Computed values

Formula  Symmetry  System  lab value  Functional  Remark  Result
HO₂Sc  Cmc2₁  -  -  r2SCAN+D3(BJ)  -  frequency of the lowest Γ-point optical mode (negative values denote imaginary frequencies) 190.3 cm⁻¹
Cl₂Zn  Ibam  -  -  HSE06  -  calculated band gap 5.6 eV
K₄O₁₂V₅  P-3m1  -  -  PBE+U  -  mean atomic volume 12 Å³ per atom
EuGe2-type CaSi₂  -  -1.5% equibiaxial strain in (11-20)  -  LDA  -  frequency of the lowest Γ-point optical mode (negative values denote imaginary frequencies) 195.2 cm⁻¹
CoNiPtRu  Pmmm  -  -  PBEsol  not the ground state  magnetic moment per atom 0.6 Bohr magnetons per atom
SbAlPAs  Pmm2  -  -  PBE  -  formation energy per atom -0.1 eV per atom
c-HfO₂  -  -  HfO2 (amorphous): band gap 5.7 eV (electron energy loss spectroscopy)  HSE06@PBE  -  calculated band gap 5.5 eV
HfSe₄Sn  Cmmm  -  -  PBEsol  -  mean atomic volume 27 Å³ per atom
Ge3SiO8  C2/m  -  -  rev-vdW-DF2  -  mean atomic volume 9 Å³ per atom
Ti2CdPb  Pmmm  +1.5% biaxial strain in the (001) plane  -  r2SCAN+rVV10  -  calculated band gap 0.0 eV
BiS₄SbSn  I-4m2  -  -  PBEsol  -  formation energy per atom -0.3 eV per atom
smithsonite (CO₃Zn)  -  at 10 gigapascals  -  PBEsol  -  CBM effective mass 0.72 mₑ
CNZr₂  P4/mmm  +2.4% shear deformation between [110] and [001]  -  r2SCAN  -  density of states N(E) averaged over approximately E_F ± 0.4 eV 0.248 states/eV per atom; strain energy per atom 3.801 meV atom⁻¹; shear stress τ 3.972 GPa
Al₅Cu₃Pt₂  P4/mmm  -1.5% equibiaxial strain in (001)  -  PBE  -  ε_⊥ (normal to the (001) plane) 1.875 %
rutile SnO2  P42/mnm  +2% biaxial strain in the (001) plane  unstrained SnO2 (P42/mnm): volume 11.91 Å³/atom (diffraction)  PBEsol  -  mean atomic volume 13 Å³ per atom
Ba₂Cu₃LuO₆  P4/mmm  -2.4% (001) biaxial strain, out-of-plane dimension fixed  -  r2SCAN  doubtful: the average over energy may be far from the value at the Fermi level itself, and can even change the other way  density of states N(E) averaged over approximately E_F ± 0.4 eV 0.181 states/eV per atom
TaTe₂  Pa-3  -  -  LDA (VWN)  -  density of states N(E) averaged over approximately E_F ± 0.4 eV 1.205 states/eV per atom
Ge₂HfO₈Sn  Cmm2  -  -  MACE-MPA-0+D3(BJ) (machine-learned potential)  without LO-TO splitting  top zone-centre optical mode 796 cm⁻¹
C₄Si₃Ti  P3m1  -  -  PBEsol  -  calculated minimum vertical band gap 1.072 eV
HfS₈SiSnZr  Pmmm  -  -  MACE-MPA-0 (machine-learned potential)  -  formation energy per atom -0.8 eV per atom
YGaAl2N4  P-42m  +1.8% shear strain between [110] and [001]  -  PBEsol  -  calculated minimum vertical band gap 2.502 eV
Nb₂O₆Pb  R3  -0.5% equibiaxial strain in (0001)  -  PBE  -  directionally averaged hole effective mass (harmonic mean) 2.175 mₑ; strain energy per atom 0.493 meV atom⁻¹; mean in-plane stress σ_∥ (positive = tensile) -0.935 GPa
MoO₆W  Cmm2  -1.5% axial strain in the [001] direction  -  r2SCAN  -  longest Mo bond length in the first coordination shell 1.777 Å; strain averaged over the two transverse directions 0.589 %
AgGa₂Zr₆  P-62m  -  -  PBEsol  -  formation energy per atom -0.3 eV per atom